Calculated properties

Formula & Symmetry & Case & Functional & Result & experiment \\
\hline
α-MoO3 & - & (010) biaxial strain, ε∥ = +2.4%, ε⊥ = 0 & HSE06 & calculated smallest direct gap 4.472 eV & MoO3 (orthorhombic alpha-MoO3, Pnma): smallest direct gap = 3.2 eV (nanostructure, diffuse reflectance spectroscopy) \\
SbAlCl6 & C2/m, no. 12 & +0.5% isotropic strain within the (010) plane & r2SCAN50 & calculated smallest direct gap 7.140 eV & - \\
orthorhombic perovskite SrZrO3 & Pnma, no. 62 & +3% isotropic strain within the (100) plane & GLLB-SC & calculated smallest direct gap 6.518 eV & - \\
Rb2TeCl4Br2 & I4/mmm, no. 139 & - & HSE06 & calculated smallest direct gap 3.324 eV; hole mass (harmonic mean over directions) 1.356 m_e & - \\